DFT results

Within DFT (PBE), ordered Ge$_{0.4}$Si$_{0.6}$O$_2$ [C2] (+1% (001) biaxial strain) is found to have a cell volume per atom of 22 Å³/atom. Within PET-MAD-S 1.6 (machine-learned potential), TiSnS$_4$ [Imma] is found to have a Voigt–Reuss–Hill shear modulus of 29.45 GPa and a VRH Young's modulus of 72.95 GPa. cubic SrTaO$_3$ was studied in MACE-MPA-0 (machine-learned potential), where its Voigt–Reuss–Hill shear modulus equals 71.36 GPa, its VRH Young's modulus equals 189.4 GPa, its elastic stiffness coefficient c$_{11}$ equals 348.5 GPa, its elastic stiffness coefficient c$_{12}$ equals 99.90 GPa, its elastic stiffness coefficient c$_{44}$ equals 48.35 GPa and its isotropic Poisson ratio (VRH) equals 0.327. ScAg$_2$ [I4/mmm] was studied in DFT (PBEsol), where its min. optical phonon freq. at Γ (imag. as negative) equals 130.0 cm⁻¹. cubic PbHfO$_3$ was studied in revPBE, where its cell volume per atom equals 15 Å³/atom. Experiment gives PbHfO3 (Pbam) a volume of 14.12 Å³/atom (diffraction). KLiO [F$\bar{4}$3m] was studied in GW (G0W0 from PBEsol), where its calculated E$_g$ equals 3.9 eV. ordered HgS$_{0.5}$Te$_{0.5}$ [P$\bar{4}$m2] (+1% (001) biaxial strain) was studied in DFT (PBEsol), where its calculated E$_g$ equals 0.0 eV. beta-quartz SiO$_2$ ((11$\bar{2}$0) plane strained biaxially by +3%, remaining dimensions unchanged) was studied in non-SCC DFTB (tight binding), where its strain energy equals 23.98 meV per atom and its mean biaxial stress (tension positive) equals 9.342 GPa.